Sc6FeSb2 (P-62m): theory against experiment

### Lattice constant c
| source | value | notes |
|---|---|---|
| DFT (PBEsol) | 3.839 Å | calculated |
| expt. | 3.937 Å | diffraction |

### Lattice constant a
| source | value | notes |
|---|---|---|
| DFT (PBEsol) | 7.561 Å | calculated |
| expt. | 7.587 Å | diffraction |

### Volume
| source | value | notes |
|---|---|---|
| SCAN | 21.67 Å³/atom | calculated |
| WC | 21.25 Å³/atom | calculated |
| r2SCAN meta-GGA | 22.2 Å³/atom | calculated |
| MACE-MPA-0 (machine-learned potential) | 22.04 Å³/atom | calculated |
| PET-OMAD-S (machine-learned potential) | 21.05 Å³/atom | calculated |
| DFT (PBEsol) | 21.08 Å³/atom | calculated |
| DFT (PBE) | 21.95 Å³/atom | calculated |
| expt. | 21.81 Å³/atom | diffraction |